Crystal; Space group; Case; experiment; Theory; Remark; Result
Li₃VO₄; Pmn2₁; -; volume = 10.65 Å³/atom (diffraction); HSEsol; -; volume 10 Å³ per atom
Bi₄O₄Se₃; I4mm; -; -; r2SCAN+D4; -; "density 6.29 g/cm³; energy above competing phases 385 meV/atom; states at Fermi level 0.36 per eV per atom"
Fe₃GaO₆; P3; -; -; HSE; -; "theoretical least direct gap 3.51 eV; density 5.56 g/cm³; energy above competing phases 21 meV/atom"
Cu2NiWO5; C2/m; -; -; r2SCAN+U; the magnetic order is undecided; "largest atomic moment 1.67 μB; magnetisation 0.00 T; lead of parallel spins over the best other order 0.0 meV per magnetic atom"
Mn₅Os₂Ga; P4̄m2; -; -; r²SCAN; -; "largest atomic moment 3.68 μB; magnetisation 0.50 T; size of the spin polarisation at Fermi level 38 %"
Li₂YbGeTe₄; I4̄2m; -; -; HSE; -; theoretical band gap 0.4 eV
MoMn4C2; C2/c; double counting: fixed, bands: pbesol, kelvin: 600; -; PBEsol+DMFT at 600 K with a fixed double counting; -; magnetic ions' share of the states at the poorer edge of the gap by DMFT, taken as 0 if there is no gap or a wide band sets it 0.00 %
SnNbF₆; P4₂/nmc; -; -; r2SCAN+rVV10; -; volume 14 Å³ per atom
PbSnSe₂; R3̄m; -; -; r2SCAN+rVV10; -; "density 7.20 g/cm³; energy above competing phases 26 meV/atom; cohesive energy 3.54 eV/atom"
K₂MnTe₂; Ibam; -; -; HSE; -; theoretical band gap 3.3 eV
VCrRu2; Fm-3m; -; -; r²SCAN; -; bulk modulus 240 GPa
Mn₂FeAs; Pmmm; -; -; r²SCAN; -; volume 14 Å³ per atom
CuCoIn₂Se₅; Pc; -; -; r2SCAN+rVV10; -; net magnetic moment 0.0 μB per atom
Cd₆BeCoCr₁₆S₃₂; R3m; -; -; r²SCAN; -; "largest atomic moment 2.81 μB; magnetisation 0.50 T; lead of parallel spins over the best other order -10 meV per magnetic atom"
Cu2ZnO4; Fd-3m; -; -; r2SCAN+U; -; "largest atomic moment 1.01 μB; magnetisation 0.66 T; lead of parallel spins over the best other order 9 meV per magnetic atom"
Rb2GeF6; Cc; -; -; r²SCAN; -; electronic permittivity by r2SCAN 1.90